DFT results

We ran HSE06 on In2CTe (I-42d) and found that its calculated smallest direct gap is 1.06 eV.

When CaGa12O19 (P63mc) is calculated with HSE06, the calculated smallest direct gap is 3.87 eV and the calculated band gap with SOC is 3.87 eV.

When Ba3Sn2O7 (I4/mmm) is calculated with HSE06, the calculated smallest direct gap is 3.95 eV, the calculated band gap with SOC is 3.61 eV, the density is 6.86 g/cm^3 and the E_hull (compound itself excluded from the hull) is -1 meV atom⁻¹.

We ran HSE06 on SrZrO3 (Pnma) and found that its calculated smallest direct gap is 5.37 eV and its calculated band gap with SOC is 5.34 eV.

When rock-salt SrO (Fm-3m) is calculated with r2SCANh, the calculated smallest direct gap is 4.69 eV and the density is 5.03 g/cm^3. Experimentally, it has a smallest direct gap of 5.79 eV (at X, at an unstated temperature, by optical measurements, on a single crystal) and a density of 5.1 g/cm³ (rock-salt).

We ran HSE06 on AgCd2AlS4 (I-42m) and found that its calculated smallest direct gap is 2.51 eV.

We ran HSE06 on Ag2Ga2TeS3 (C2) and found that its calculated smallest direct gap is 1.91 eV.

We ran HSE06 on PtSe2 (P-3m1) and found that its calculated smallest direct gap is 1.27 eV and its calculated band gap with SOC is 0.85 eV. In the lab, PtSe2 (1T, P-3m1) shows a band gap of 0.62 eV (film, bilayer, scanning tunneling spectroscopy).

We ran HSE06 on InAlSeS2 (P61) and found that its calculated smallest direct gap is 2.95 eV and its calculated band gap with SOC is 2.89 eV.

We ran HSEsol on chalcopyrite AgAlSe2 and found that its calculated smallest direct gap is 2.24 eV, its calculated band gap with SOC is 2.19 eV, its density is 5.07 g/cm^3 and its E_hull (compound itself excluded from the hull) is -64 meV atom⁻¹. Experiment gives AgAlSe2 (I-42d) a band gap of 2.7 eV (powder, diffuse reflectance) and a density of 5.07 g/cm³ (chalcopyrite, X-ray).

We ran HSE06 on LN-type ZnSnO3 and found that its calculated smallest direct gap is 3.21 eV and its calculated band gap with SOC is 3.20 eV. Measurements on it find a band gap of 3.4 eV.

We ran HSE06 on TaMo2O6 (P42/mnm) and found that its calculated smallest direct gap is 1.18 eV.

When Ga2SeS (P-6m2) is calculated with r2SCAN+rVV10, the calculated smallest direct gap is 1.62 eV.

When Sr2Zn3O5 (Immm) is calculated with HSE06, the calculated smallest direct gap is 2.61 eV.

We ran r2SCANh on Cu2MgSnTe4 (I-42m) and found that its calculated smallest direct gap is 0.95 eV, its density is 5.42 g/cm^3 and its E_hull (compound itself excluded from the hull) is 9 meV atom⁻¹.

When Sr2Pb3O8 (C2/m) is calculated with HSE06, the calculated smallest direct gap is 2.65 eV and the calculated band gap with SOC is 2.45 eV.

We ran HSE06 on Pr2O2(CO3) (Fmm2) (remark: 4f levels left out) and found that its calculated smallest direct gap is 5.90 eV and its calculated band gap with SOC is 5.86 eV.

We ran HSE06 on CaCN2 (R-3m) and found that its calculated smallest direct gap is 5.69 eV.

We ran HSE06 on Sr3Bi2O (Pbam) and found that its calculated smallest direct gap is 0.28 eV.

We ran HSE06 on CdSb2F8 (C2/c) and found that its calculated smallest direct gap is 5.22 eV and its calculated band gap with SOC is 5.13 eV.

When Y3GaS6 (Cmc21) is calculated with HSE06, the calculated smallest direct gap is 3.11 eV. Experiment gives Y3GaS6 (Cmc21) a band gap of 2.88 eV (powder, optical absorption edge).

We ran B3LYP on CuAlSeS (I212121) and found that its calculated smallest direct gap is 2.87 eV, its calculated band gap with SOC is 2.85 eV, its density is 3.97 g/cm^3 and its E_hull (compound itself excluded from the hull) is 10 meV atom⁻¹.

We ran HSE06 on CdTe and found that its calculated smallest direct gap is 1.49 eV, its calculated band gap with SOC is 1.19 eV, its density is 5.61 g/cm^3 and its E_hull (compound itself excluded from the hull) is -357 meV atom⁻¹. Experiment gives it a band gap of 1.5 eV (zinc blende), a band gap of 1.45 eV (bulk) and a density of 5.87 g/cm³ (cubic, 300 K).

We ran HSE06 on Zn3Ta2O8 (C2/c) and found that its calculated smallest direct gap is 5.46 eV. In the lab, it shows a band gap of 4.5 eV (powder, UV-Vis diffuse reflectance).

We ran HSE06 on Ga2AlSb3 (I-4m2) and found that its calculated smallest direct gap is 1.18 eV.

We ran HSEsol on BaMgO2 (P3121) and found that its calculated smallest direct gap is 4.86 eV, its density is 4.88 g/cm^3 and its E_hull (compound itself excluded from the hull) is 59 meV atom⁻¹.

We ran r2SCAN+rVV10 on ZnAl2GeN4 (I-42m) and found that its calculated smallest direct gap is 3.37 eV.

We ran HSE06 on MgSnO3 (R3c) and found that its calculated smallest direct gap is 4.26 eV and its calculated band gap with SOC is 4.15 eV. When MgSnO3 (phase not stated) is measured, the optical gap is 3.38 eV (film, direct allowed, spray-deposited from 1:1 Mg:Sn solution, annealed at 500 C, Tauc plot).

When Mg3Nb2O8 (C2/m) is calculated with HSE06, the calculated smallest direct gap is 6.07 eV and the calculated band gap with SOC is 5.93 eV.

When RbBiZnTe3 (Cmcm) is calculated with HSE06, the calculated smallest direct gap is 1.17 eV, the calculated band gap with SOC is 0.50 eV, the density is 5.69 g/cm^3 and the E_hull (compound itself excluded from the hull) is 7 meV atom⁻¹.

We ran HSE06+D3 on chalcopyrite ZnSnAs2 and found that its calculated smallest direct gap is 0.91 eV, its density is 5.68 g/cm^3 and its E_hull (compound itself excluded from the hull) is -68 meV atom⁻¹. In the lab, ZnSnAs2 (I-42d) shows a band gap of 0.75 eV and a density of 5.53 g/cm³ (298 K, pycnometry).

We ran HSE06 on GaSbTe (Pnma) and found that its calculated smallest direct gap is 1.05 eV.